| Compound | Space group | Case | Method | Cell volume per atom [Å³ per atom] | experiment |
|---|---|---|---|---|---|
| Lu3O | P63/mcm | -1.6% biaxial strain in the (10-10) plane | PET-OMat-S (machine-learned potential) | 21.3 | - |
| intermetallic Mo2Ru | P-3m1, #164 | - | DFT-PBEsol | 14.8 | - |
| intermetallic MnAu5 | Pmmn, #59 | +2.4% biaxial strain in the (100) plane | SevenNet-0 (machine-learned potential) | 17.6 | - |
| lead oxide (PbO2) | Pnma, #62 | - | DFT-r2SCAN | 13.4 | PbO2 (P42/mnm): volume = 13.88 Å³/atom (diffraction) |
| intermetallic Hf6CuAuAl4 | I4/mmm, #139 | - | DFT-HSE06 | 18.5 | - |
| intermetallic Nb4Cr | I4/m, #87 | - | DFT-r2SCAN | 16.7 | - |
| ScIn2SiS2 | C2/c | - | BEEF-vdW | 23.1 | - |
| magnesium indium germanide (Mg4In4Ge) | Cm, #8 | - | PET-OMAD-S (machine-learned potential) | 22.4 | - |
| intermetallic Hf4CoGa3 | Pmm2, #25 | - | PET-OMat-S (machine-learned potential) | 18.1 | - |
| intermetallic Ni7Mg | Fm-3m, #225 | +0.5% biaxial strain in the (001) plane | EAM (force field) | 12.7 | - |
| intermetallic Ni3AgCuGa3 | Pmm2, #25 | +0.75% biaxial strain in the (100) plane | DFT-PBEsol | 12.9 | - |
| rock-salt HgSe | Fm-3m | started as I4/mmm | DFT-r2SCAN | 23.6 | HgSe (F-43m): volume = 28.15 Å³/atom (diffraction) |
| intermetallic Li2PtIn | F-43m, #216 | - | WC | 15.6 | - |
| Mg2NiCd | Fm-3m | - | DFT-PBEsol | 16.7 | - |
| YPt2B2C | I4/mmm, #139 | +1% uniaxial strain along [001] | PET-OMat-S (machine-learned potential) | 13.0 | - |
| γ-Ba4Ta2O9 | P6_3/m, #176 | - | MACE-MPA-0+D3(BJ) (machine-learned potential) | 18.0 | volume = 17.83 Å³/atom (diffraction) |